At the r²SCAN level, Ti3Ru2Pd2 [I4/mmm] shows a magnetic moment per atom of 0.00 μB per atom. At the r²SCAN level, ordered GaSb$_{0.125}$As$_{0.875}$ [Pmm2] shows a magnetic moment per atom of 0.00 μB per atom. According to r²SCAN, PbRb$_2$S$_3$ [C2/m] has a magnetic moment per atom of 0.00 μB per atom. According to r²SCAN, SnGaCo [R$\bar{3}$m] has a magnetic moment per atom of 0.00 μB per atom. According to r²SCAN, Cr$_2$CuCl$_6$ [Cm] has a magnetic moment per atom of 0.78 μB per atom. At the r²SCAN+rVV10 level, PtBa$_2$H$_4$ [Pnma] shows a magnetic moment per atom of 0.00 μB per atom. At the HSEsol level, Ag2ZrSiO5 [Pnma] shows a magnetic moment per atom of 0.00 μB per atom. According to r²SCAN, Pt$_4$Co$_5$Mn [P2$_1$/m] has a magnetic moment per atom of 1.49 μB per atom. According to r²SCAN, PdMg [P4/mmm] has a magnetic moment per atom of 0.00 μB per atom. At the HSE06+D3 level, Sb2Se3 [P21/c] shows a magnetic moment per atom of 0.00 μB per atom. As measured, Ni0.75Pd0.25 (alloy, Fm-3m) has a saturation moment per atom of 0.59 μB. At the r²SCAN level, PdNi$_3$ [I4/mmm] shows a magnetic moment per atom of 0.67 μB per atom. According to SCAN, PaLuO$_4$ [C2/m] has a magnetic moment per atom of 0.00 μB per atom. According to r²SCAN, Zr$_3$LaBa$_2$AsO$_8$ [Pmma] has a magnetic moment per atom of 0.00 μB per atom. At the r²SCAN level, MgYO [Cmce] shows a magnetic moment per atom of 0.00 μB per atom. According to r²SCAN, BiAsO4 [P21/c] has a magnetic moment per atom of 0.00 μB per atom. At the r²SCAN+U level, Ti$_6$Mg$_2$Ba$_2$Li$_6$O$_{19}$ [R$\bar{3}$] shows a magnetic moment per atom of 0.00 μB per atom. According to r²SCAN, Nb$_2$TaC$_2$ [R$\bar{3}$m] has a magnetic moment per atom of 0.00 μB per atom. According to r²SCAN, HgAgNb [Cmme] has a magnetic moment per atom of 0.00 μB per atom. Experimentally, FeB (Pnma) has a saturation moment per atom of 0.56 μB (extrapolated to 0 K). According to r²SCAN, iron monoboride (FeB) [I4$_1$/amd] has a magnetic moment per atom of 1.06 μB per atom. At the r²SCAN+rVV10 level, Cs2LiScCl6 [Fm-3m] shows a magnetic moment per atom of 0.00 μB per atom. At the r²SCAN+rVV10 level, GaInS$_3$ [P31c] shows a magnetic moment per atom of 0.00 μB per atom. At the r²SCAN level, potassium osmate (K$_2$OsO$_4$) [I4/mmm] (remark: the magnetic order is undecided) shows a magnetic moment per atom of 0.18 μB per atom. At the GGA-PBEsol level, Ti5CuSb3 [P63/mcm] shows a magnetic moment per atom of 0.00 μB per atom. At the r²SCAN+rVV10 level, Cs6Sc8O15 [C2/m] shows a magnetic moment per atom of 0.00 μB per atom.